* Nb2Si2CGe3 (Cmm2): LDA energy of formation 0.23 eV per atom
* willemite-II Si₃N₄ (#220): GGA-PBEsol energy of formation -1.09 eV per atom [observed: Si3N4 (P63): formation enthalpy -828 kJ/mol (powder, 298.15 K, fluorine combustion calorimetry)]
* Ti4C3N (R-3m): WC (remark: doubtful: it includes the strain energy of another functional's geometry) energy of formation -1.30 eV per atom
* tungsten zirconium selenide WZrSe₄ (#187): PBE+D3(BJ) energy of formation -0.81 eV per atom
* Hf₃SiO₈ (#65), Pmmn-ordered: r²SCAN energy of formation -3.54 eV per atom
* Ba₂Ag₂CSe (#187): GGA-PBEsol energy of formation -0.07 eV per atom
* Ru6GeSn (R-3m): LAK (remark: doubtful: it includes the strain energy of another functional's geometry) energy of formation 0.12 eV per atom
* TiNbSi4 (Amm2): GGA-PBE (remark: doubtful: it includes the strain energy of another functional's geometry) energy of formation -0.47 eV per atom